CaTi2N3 [#71] by PBEsol → theoretical bandgap 0.00 eV
MgCeCo2P2 [#164] by HSE06 → theoretical bandgap 0.00 eV
BAl4As4Sb [#44] by DD-r2SCANH → theoretical bandgap 1.12 eV
CaAl2Si2-type BaCd2As2, under an applied pressure of 1 GPa by r2SCANh → theoretical bandgap 1.21 eV; vs lab value: BaCd2As2 (P-3m1) at ambient pressure: band gap = 0.73 eV (powder, photoluminescence)
V4GaGe [#123] by HSE06 → theoretical bandgap 0.00 eV
CuAlS2 [P-4m2], at 9 GPa by MS-B86bl → theoretical bandgap 1.96 eV; vs lab value: CuAlS2 (I-42d) at ambient pressure: band gap = 3.49 eV (300 K, optical)
Hf2Ti3Pt [#166] by r2SCAN → theoretical bandgap 0.00 eV
Ga3AlN3As [#6], +2.4% (001) biaxial strain by WC → theoretical bandgap 0.00 eV
Pb2NiF6 [#147], at the lattice parameters of Sn2NiF6 by rVV10+SOC → theoretical bandgap 1.63 eV
Y3In3Bi2O14 [C2] by evGW@r2SCAN → theoretical bandgap 2.76 eV
La2RuPtSi6 [#38] by HISS → theoretical bandgap 0.00 eV
RbLiS [P-6m2] by HSE06 → theoretical bandgap 3.34 eV
Ba2CuAgCd2S5 [Cm], +0.75% biaxial strain in the (001) plane by WC → theoretical bandgap 0.99 eV
HgInGaTe4 [#82] by HSE06 → theoretical bandgap 1.38 eV
SrPd2Au [#166] by rev-vdW-DF2 → theoretical bandgap 0.00 eV
Sc2InN3 [I4/mmm], +0.75% biaxial strain in the (001) plane by B3LYP → theoretical bandgap 2.07 eV